First-principles data

formula & space group & functional & remark & result & expt. \\
\hline
Rb2AgBiCl6 & P4/mmm & PET-MAD-S 1.6 (machine-learned potential) & - & elastic modulus C$_{44}$ 3.50 GPa & - \\
Ru$_4$Mn$_2$MoZr & R-3m & PET-OMat-S (machine-learned potential) & - & elastic modulus C$_{44}$ 61.11 GPa & - \\
Cu$_4$CsAs$_3$ & P4/mmm & PET-OMat-S (machine-learned potential) & - & elastic modulus C$_{44}$ 19.89 GPa; Poisson's ratio (Hill) 0.297; longitudinal sound velocity v$_l$ (polycrystalline) 3.166 km s⁻¹; transverse wave speed c$_T$ in a polycrystalline solid 1.700 km s⁻¹; Debye temperature Θ$_D$ from the average sound velocity 204.7 K & - \\
copper & - & GGA-PBEsol & - & elastic modulus C$_{44}$ 91.76 GPa & C44 75 GPa (cubic, single crystal, 298 K) \\
Al$_3$ZnEu$_2$ & R-3m & MACE-MPA-0 (machine-learned potential) & - & elastic modulus C$_{44}$ 45.39 GPa; Poisson's ratio (Hill) 0.160; longitudinal sound velocity v$_l$ (polycrystalline) 4.415 km s⁻¹; transverse wave speed c$_T$ in a polycrystalline solid 2.809 km s⁻¹; Debye temperature Θ$_D$ from the average sound velocity 329.7 K & - \\
AlGa$_4$InN$_6$ & P3m1 & GFN1-xTB (tight binding) & - & elastic modulus C$_{44}$ 37.83 GPa & - \\
ZnSiS$_3$ & R3c & MACE-MPA-0 (machine-learned potential) & - & elastic modulus C$_{44}$ 3.06 GPa & - \\
TaSiC$_2$ & P6$_3$mc & SevenNet-0 (machine-learned potential) & doubtful: it relaxed to a cell whose proportions differ from the given one's by over 8% & elastic modulus C$_{44}$ 71.37 GPa & - \\
SnPbSi6 & R3m & PET-OMAD-S (machine-learned potential) & - & elastic modulus C$_{44}$ 29.97 GPa & - \\
gold & - & GGA-PBE & - & elastic modulus C$_{44}$ 27.23 GPa; Poisson's ratio (Hill) 0.436; longitudinal sound velocity v$_l$ (polycrystalline) 3.015 km s⁻¹; transverse wave speed c$_T$ in a polycrystalline solid 1.018 km s⁻¹; Debye temperature Θ$_D$ from the average sound velocity 131.8 K & C44 42 GPa (fcc), Poisson's ratio 0.42 (hard drawn), longitudinal speed of sound 3240 m/s (293 K, hard-drawn), transverse speed of sound 1200 m/s, or 1.2 km/s (293 K, hard drawn), Debye temperature 164 K (calorimetric, from T-cubed law below 20 K) \\
GaYN$_2$ & P4/mmm & r²SCAN & - & elastic modulus C$_{44}$ 118.5 GPa; Poisson's ratio (Hill) 0.226; longitudinal sound velocity v$_l$ (polycrystalline) 7.235 km s⁻¹; transverse wave speed c$_T$ in a polycrystalline solid 4.304 km s⁻¹; Debye temperature Θ$_D$ from the average sound velocity 609.7 K & - \\
GaAl$_3$As$_4$ & P3m1 & MACE-MPA-0 (machine-learned potential) & - & elastic modulus C$_{44}$ 27.70 GPa; Poisson's ratio (Hill) 0.316; empirically predicted hardness H$_V$ 5.075 GPa; longitudinal sound velocity v$_l$ (polycrystalline) 5.617 km s⁻¹; transverse wave speed c$_T$ in a polycrystalline solid 2.911 km s⁻¹; Debye temperature Θ$_D$ from the average sound velocity 338.4 K & - \\
In$_2$SbAlN$_4$ & I-4 & SevenNet-l3i5 (machine-learned potential) & doubtful: the cell is unstable against strain in DFT & elastic modulus C$_{44}$ 21.16 GPa & - \\
aluminum nitride & - & PET-OMat-S (machine-learned potential) & - & elastic modulus C$_{44}$ 113.0 GPa; Poisson's ratio (Hill) 0.231; empirically predicted hardness H$_V$ 18.79 GPa; longitudinal sound velocity v$_l$ (polycrystalline) 10.54 km s⁻¹; transverse wave speed c$_T$ in a polycrystalline solid 6.236 km s⁻¹; Debye temperature Θ$_D$ from the average sound velocity 935.3 K & C44 124.6 GPa (single crystal, ultrasonic pulse-echo), Poisson's ratio 0.25 (ceramic, 298 K), Knoop hardness 1200 kgf/mm² (wurtzite, 300 K), longitudinal speed of sound 10127 m/s (wurtzite), transverse speed of sound 6.27 km/s (typical polycrystalline ceramic, density 3.23 g/cm3), Debye temperature 1150 K (298 K) \\
Ga$_2$Ag$_2$Ce & I4/mmm & PET-OMat-S (machine-learned potential) & - & elastic modulus C$_{44}$ 37.68 GPa & - \\
TiNb$_2$O$_6$ & P-3m1 & SevenNet-0 (machine-learned potential) & - & elastic modulus C$_{44}$ 103.3 GPa; Poisson's ratio (Hill) 0.346; longitudinal sound velocity v$_l$ (polycrystalline) 7.018 km s⁻¹; transverse wave speed c$_T$ in a polycrystalline solid 3.407 km s⁻¹; Debye temperature Θ$_D$ from the average sound velocity 525.9 K & - \\
InBNP & P3m1 & GGA-PBE & - & elastic modulus C$_{44}$ 47.99 GPa & - \\
AuNi3 & R-3m & PET-OMat-S (machine-learned potential) & - & elastic modulus C$_{44}$ 55.46 GPa; Poisson's ratio (Hill) 0.351; longitudinal sound velocity v$_l$ (polycrystalline) 4.626 km s⁻¹; transverse wave speed c$_T$ in a polycrystalline solid 2.214 km s⁻¹; Debye temperature Θ$_D$ from the average sound velocity 316.5 K & - \\
cubic AlCo4LiSe8 & No. 216 & r²SCAN & - & elastic modulus C$_{44}$ 51.60 GPa; Poisson's ratio (Hill) 0.284; longitudinal sound velocity v$_l$ (polycrystalline) 4.897 km s⁻¹; transverse wave speed c$_T$ in a polycrystalline solid 2.691 km s⁻¹; Debye temperature Θ$_D$ from the average sound velocity 336.6 K & - \\
Sr2TaSnO6 & P4/mmm & SevenNet-0 (machine-learned potential) & - & elastic modulus C$_{44}$ 51.59 GPa & - \\
CsCl-type AlSc & - & GGA-PBEsol & - & elastic modulus C$_{44}$ 96.78 GPa; Poisson's ratio (Hill) 0.272 & - \\
CuNi$_5$Ru & P-6m2 & SevenNet-l3i5 (machine-learned potential) & - & elastic modulus C$_{44}$ 46.75 GPa; Poisson's ratio (Hill) 0.352; longitudinal sound velocity v$_l$ (polycrystalline) 5.342 km s⁻¹; transverse wave speed c$_T$ in a polycrystalline solid 2.554 km s⁻¹; Debye temperature Θ$_D$ from the average sound velocity 379.0 K & - \\
Rh2CoPtAl4 & P4/mmm & MACE-MPA-0 (machine-learned potential) & - & elastic modulus C$_{44}$ 96.69 GPa; Poisson's ratio (Hill) 0.336; longitudinal sound velocity v$_l$ (polycrystalline) 5.794 km s⁻¹; transverse wave speed c$_T$ in a polycrystalline solid 2.878 km s⁻¹; Debye temperature Θ$_D$ from the average sound velocity 405.4 K & - \\
CsCl-type ZnAg & - & GGA-PBE & - & elastic modulus C$_{44}$ 52.68 GPa; Poisson's ratio (Hill) 0.391 & C44 54.8 GPa (ultrasonic pulse-echo data of Matsuo 1980) \\
Zn2SeTe & P3m1 & PET-OMat-S (machine-learned potential) & - & elastic modulus C$_{44}$ 19.17 GPa; Poisson's ratio (Hill) 0.291; longitudinal sound velocity v$_l$ (polycrystalline) 3.825 km s⁻¹; transverse wave speed c$_T$ in a polycrystalline solid 2.077 km s⁻¹; Debye temperature Θ$_D$ from the average sound velocity 231.1 K & - \\
Zn$_3$Mg$_2$S$_4$Se & R3m & PET-OMAD-S (machine-learned potential) & - & elastic modulus C$_{44}$ 18.72 GPa; Poisson's ratio (Hill) 0.335; longitudinal sound velocity v$_l$ (polycrystalline) 5.203 km s⁻¹; transverse wave speed c$_T$ in a polycrystalline solid 2.592 km s⁻¹; Debye temperature Θ$_D$ from the average sound velocity 313.2 K & - \\
Ca2AuAlO4 & P4/mmm & MACE-MPA-0 (machine-learned potential) & - & elastic modulus C$_{44}$ 26.29 GPa & - \\
ZnHgSSe & R3m & PET-OMAD-S (machine-learned potential) & - & elastic modulus C$_{44}$ 17.93 GPa & - \\
Pb$_2$Fe$_3$Mn$_3$ & P-6m2 & PET-OMat-S (machine-learned potential) & - & elastic modulus C$_{44}$ 42.23 GPa; Poisson's ratio (Hill) 0.225; longitudinal sound velocity v$_l$ (polycrystalline) 3.392 km s⁻¹; transverse wave speed c$_T$ in a polycrystalline solid 2.022 km s⁻¹; Debye temperature Θ$_D$ from the average sound velocity 265.5 K & - \\
wurtzite indium antimonide & - & r2SCAN+rVV10 & - & elastic modulus C$_{44}$ 17.29 GPa; Poisson's ratio (Hill) 0.292; empirically predicted hardness H$_V$ 3.296 GPa; longitudinal sound velocity v$_l$ (polycrystalline) 3.627 km s⁻¹; transverse wave speed c$_T$ in a polycrystalline solid 1.966 km s⁻¹; Debye temperature Θ$_D$ from the average sound velocity 200.1 K & InSb (F-43m): Poisson's ratio 0.298 (isotropic average of measured elastic constants), longitudinal speed of sound 3.59 km/s (293 K), transverse speed of sound 1.91 km/s (293 K); InSb (zinc blende, F-43m): microindentation hardness 225 kgf/mm² (20 g load, PMT-3 microhardness tester); InSb (zincblende, F-43m): Debye temperature 200 K (from elastic constants) \\
Bi$_6$AlTl$_5$ & I4/mmm & PET-OMAD-S (machine-learned potential) & - & elastic modulus C$_{44}$ 12.39 GPa & - \\
Sn$_2$KCsBr$_6$ & P4/mmm & SevenNet-l3i5 (machine-learned potential) & - & elastic modulus C$_{44}$ 3.82 GPa & - \\